Computed values

[PET-OMAD-S (machine-learned potential)] tetragonal BeGe2MgP4 (I-4) (remark: without LO-TO splitting): highest-frequency Γ mode without LO–TO splitting = 538 1/cm
[r2SCAN] cubic AsBr6Cs2Na (Fm-3m), at the lattice parameters of Cs2NaInBr6: calculated lowest direct bandgap = 2.960 eV
[HISS] ZnScGaSe2STe (P1): calculated Eg = 2.85 eV
[r2SCAN+rVV10] hexagonal molybdenum ditelluride, -1.5% strain applied along the [1-100] axis (remark: without LO-TO splitting): highest-frequency Γ mode without LO–TO splitting = 294 1/cm [measured: unstrained MoTe2 (P63/mmc): highest zone-centre phonon = 290 cm⁻¹ (micro-Raman)]
[PBEsol] tetragonal As6Ga7N (I-4m2) (remark: without LO-TO splitting): highest-frequency Γ mode without LO–TO splitting = 401 1/cm
[PBEsol] monoclinic Cu3Hf2In6La (C2/m) (remark: without LO-TO splitting): highest-frequency Γ mode without LO–TO splitting = 217 1/cm
[MACE-MPA-0 (machine-learned potential)] MnP-type platinum silicide, uniaxially strained by +2% along [001], zero transverse strain: strain-induced change in total energy = 5.339 meV per atom, uniaxial stress σ (positive in tension) = 5.492 GPa
[PBEsol] rhombohedral MgSSeZn (R3m), pressure: 0.5 GPa: volume = 22.3 Å^3/atom
[PBEsol] KAgZrF6 (P312): volume = 18.6 Å^3/atom
[PBEsol] zinc-blende SiGe (F-43m), at 6 GPa: GH = 59.98 GPa, VRH Young's modulus = 151.6 GPa, stiffness matrix element C11 = 164.7 GPa, stiffness matrix element C12 = 77.89 GPa, stiffness matrix element C44 = 74.51 GPa
[r2SCAN] Ca6S5Se (C2/m), -1% uniaxial strain along [100]: volume = 23.5 Å^3/atom
[HISS] rhombohedral Pt4Ru (R-3m): volume = 14.6 Å^3/atom
[PET-OMat-S (machine-learned potential)] tetragonal Br4Rb2Te (I4/mmm) (remark: without LO-TO splitting): highest-frequency Γ mode without LO–TO splitting = 153 1/cm
[MACE-MPA-0 (machine-learned potential)] cubic CoFeRhSi (F-43m), +2% strain applied along the [001] axis: strain-induced change in total energy = 1.053 meV per atom, uniaxial stress σ (positive in tension) = 1.264 GPa
[PBEsol] TiHf2B6 (P6/mmm): lowest zone-center optical phonon frequency (negative if imaginary) = 194.4 1/cm, phonon-limited basal-plane resistivity at 300 K = 5.282 μΩ·cm, phonon-induced electrical resistivity in the c direction at 300 K = 6.604 μΩ·cm, λ = 0.115, electronic mean free path at T = 300 K = 42.33 nm
[r2SCAN+rVV10] BiTlSe3 (R3m): heat of formation = -0.31 eV atom⁻¹
[r2SCAN] trigonal Ge3Si2Sn (P3m1), ε_biax = -1.5% in the (0001) plane: strain-induced change in total energy = 6.080 meV per atom, avg. in-plane stress (+ = tension) = -2.651 GPa
[r2SCAN] tetragonal Ag8HfSc (P4/m): heat of formation = -0.10 eV atom⁻¹
[PET-OMAD-S (machine-learned potential)] rhombohedral Al5As2BiP2 (R3m): lowest zone-center optical phonon frequency (negative if imaginary) = 36.04 1/cm
[HSE06] trigonal HgMgTe4Zn2 (P3m1), ε_biax = -3% in the (0001) plane: calculated Eg = 1.26 eV
[r2SCAN] trigonal BaNb2O8Ti (P-3m1), +3% strain applied along the [11-20] axis: volume = 17.1 Å^3/atom
[r2SCAN] BaIn4GeSi2 (P4/mmm): density of states within about 0.2 eV of the Fermi energy = 0.386 states/eV per atom
[r2SCAN] monoclinic Cu2Sn2Sr (C2/m), -1% strain applied along the [001] axis: volume = 22.3 Å^3/atom
[HISS] tetragonal CoNiSn4 (P4/mmm): volume = 18.9 Å^3/atom